Pt in Fm-3m / r²SCAN / volume 15.3 Å3/atom; vs experimental value: volume 15.09 Å³/atom (diffraction)
ZrPtS4 in P2/m, ε_biax = -4.5% in the (100) plane / PET-OMAD-S+D3(BJ) (machine-learned potential) / volume 17.4 Å3/atom
AsSbCl3I3 in P3 / PBE+D3(BJ) / volume 34.6 Å3/atom
PdCo2 in P-3m1 / EAM (force field) / volume 12.6 Å3/atom
Mo2VReS8 in Pmm2, +2% biaxial strain in the (010) plane / PBE+D3(BJ) / volume 17.2 Å3/atom
Fe2PdMn in P3m1, ε_biax = +2% in the (0001) plane / PBEsol (remark: not the ground state; doubtful) / volume 11.9 Å3/atom
Ga3AlP4 in Pmm2, -1% uniaxial strain along [001] / PBE+D3(BJ) / volume 20.5 Å3/atom
rock-salt iron monoxide, ε_biax = +2.4% in the (111) plane / r²SCAN / volume 9.9 Å3/atom; vs experimental value: unstrained FeO (Fm-3m): volume 10.12 Å³/atom (298 K, diffraction)
ordered Al0.75In0.25P in P-43m, ε_biax = +1% in the (001) plane / PBE+D3 / volume 22.0 Å3/atom
alpha-elemental tin, ε_biax = -0.5% in the (111) plane / MACE-MPA-0 (machine-learned potential) / volume 35.6 Å3/atom; vs experimental value: unstrained Sn (Fd-3m): volume 34.19 Å³/atom (diffraction)
Mg3ZnO4 in Imma / rigid-ion Morse (force field) / volume 9.4 Å3/atom
FePdPt2 in Pmmm / MACE-MPA-0 (machine-learned potential) / volume 14.9 Å3/atom
rhombohedral BiAlO3, ε_biax = -2% in the (0001) plane / PBEsol / volume 10.6 Å3/atom
NZP-type CaTi4P6O24 / PET-OMAD-S (machine-learned potential) / volume 13.0 Å3/atom
Ti2MoN3 in I4/mmm, at 16 GPa / PET-MAD-S 1.6 (machine-learned potential) / volume 9.2 Å3/atom
NiAs-type chromium monoantimonide in P6_3/mmc / PBEsol / volume 19.3 Å3/atom; vs experimental value: volume 19.88 Å³/atom (diffraction)